First-principles data

Formula	Symmetry	System	Theory	Remark	Highest-frequency Γ mode without LO–TO splitting [cm⁻¹]	lab value
TiVCo2Si2	#31	-	MACE-MPA-0 (machine-learned potential)	without LO-TO splitting	423	-
VWN2	#187	-	PET-MAD-S 1.6 (machine-learned potential)	without LO-TO splitting	569	-
HgZnSeTe	R3m	-	PET-OMAD-S (machine-learned potential)	without LO-TO splitting	175	-
Pd3Ni	#15	-	EAM (force field)	without LO-TO splitting	234	-
ordered InP0.5Sb0.5	#156	-	MACE-MPA-0 (machine-learned potential)	without LO-TO splitting	283	-
MgCdZn3Se5	#44	-	PET-OMat-S (machine-learned potential)	without LO-TO splitting	315	-
HfNiSi2	#31	-	PET-OMat-S (machine-learned potential)	without LO-TO splitting	398	-
GeSi2C2Sn	#119	-	PBEsol	without LO-TO splitting	607	-
Ru3Rh	#63	-	PET-OMAD-S (machine-learned potential)	without LO-TO splitting	253	-
ordered Sb2Se0.5Te2.5	#12	-	PET-OMat-S (machine-learned potential)	doubtful: it relaxed to a cell whose proportions differ from the given one's by over 8%; without LO-TO splitting	177	-
Ti3MoN2	#44	-	SevenNet-l3i5 (machine-learned potential)	without LO-TO splitting	598	-
Mn2FeNi	P4/mmm	-	LDA	without LO-TO splitting	303	-
Sc2Ta2GaAs	F222	-	PBE	without LO-TO splitting	289	-
AuBiTe4	#10	-	PBEsol	without LO-TO splitting	162	-
PdZnAl4	#97	-	PET-OMAD-S (machine-learned potential)	without LO-TO splitting	313	-
Pb3Sn2S4Se	#160	-	PET-MAD-S 1.6 (machine-learned potential)	without LO-TO splitting	245	-
PdNiGe2	P21/m	-	PET-OMat-S (machine-learned potential)	without LO-TO splitting	246	-
AgInTe2	#160	-	PET-OMat-S (machine-learned potential)	without LO-TO splitting	169	AgInTe2 (I-42d): highest zone-centre phonon = 168 cm⁻¹ (far-infrared reflectivity)
HfWVC3	#156	-	PBE	without LO-TO splitting	649	-
anti-Ruddlesden-Popper Sr4Sb2O	-	-	MACE-MPA-0 (machine-learned potential)	without LO-TO splitting	258	-
InGa2P2As	Imm2	-	PBE	without LO-TO splitting	349	-
Cd6Te5Se	P31m	-	PBE	without LO-TO splitting	161	-
MnFeNi2	#119	-	MACE-MPA-0 (machine-learned potential)	not the ground state; without LO-TO splitting	242	-
GeC	#187	2D sheet, 2-layer stack	rev-vdW-DF2	without LO-TO splitting	837	-